First-principles data

Compound & Space group & Functional & Result & observed \\
\hline
Pd5V & #65 & WC & net spin moment 0.1 Bohr magnetons per atom & - \\
Ba2Ag2CoO2Se2 & I4/mmm & GGA-PBEsol & calculated VBM–CBM gap 0.0 eV & band gap = 1.49 eV (optical) \\
TaZrSi2 & #26 & HSE06 & calculated VBM–CBM gap 0.0 eV & - \\
calcium magnesium silicide & #129 & r²SCAN & lattice constant a 4.381 Å; c 7.283 Å; crystallographic density Dx 2.197 g cm⁻³; average nearest-neighbor distance 2.869 Å & - \\
TiTa3CN3 & #6 & GGA-PBEsol & calculated VBM–CBM gap 0.0 eV & - \\
Al2In2La & #139 & LDA & density of electronic states g(E) within roughly 0.2 eV on either side of the Fermi level 0.534 states/eV per atom & - \\
Heusler Ru2MnSb & - & r2SCAN+rVV10 & net spin moment 1.0 Bohr magnetons per atom & - \\
Ag3ZnCa6Ba2 & #107 & PET-OMAD-S (machine-learned potential) & polycrystalline transverse sound velocity 1.849 km s⁻¹; θD from elastic constants 192.8 K & - \\